First-principles data

Compound, Symmetry, Case, Functional, Remark, Theoretical bandgap energy [eV], expt.
Ag3 O4 P1, "P-43n, No. 218", -, GW (G0W0@r2SCAN), -, 2.4, -
PbCl2-type ThS2, "Pnma, No. 62", -, GW (G0W0@r2SCAN), -, 2.1, -
K3Ca2HfO6, C2/m, -, hybrid DFT (HSE06), -, 0.2, -
MgxMn1−xSe (x = 0.25), "P63mc, No. 186", random substitutional alloy, hybrid DFT (HSE06), -, 3.3, -
Bi4 Hf1 Ni4 Zr2, "I-42m, No. 121", -, GW (G0W0@r2SCAN), -, 0.6, -
Ir1 S2, "Pnma, No. 62", r2SCAN-optimized structure, "r2SCAN+DMFT at 600 K with a fixed double counting, paramagnetic", -, 1.1, "optical gap 0.9 eV (300 K, direct)"
cubic Cs2AgSbCl6, -, r2SCAN+rVV10 optimized structure, G0W0@PBE, -, 2.7, -
As1 Cu1 Ga2 Se2, "I-4m2, No. 119", -, GW (G0W0@HSE06), -, 1.2, -
monoclinic Cu2GeS3, -, r2SCAN-optimized structure, G0W0@PBE, -, 0.7, band gap 1.59 eV (exciton photoluminescence)
Er1 Pt1 Sb1, "F-43m, No. 216", -, GW (G0W0@r2SCAN), 4f levels left out, 0.4, -
KV2O4(IO3)3, Ima2, on the r2SCAN structure, G0W0@r2SCAN, -, 3.1, -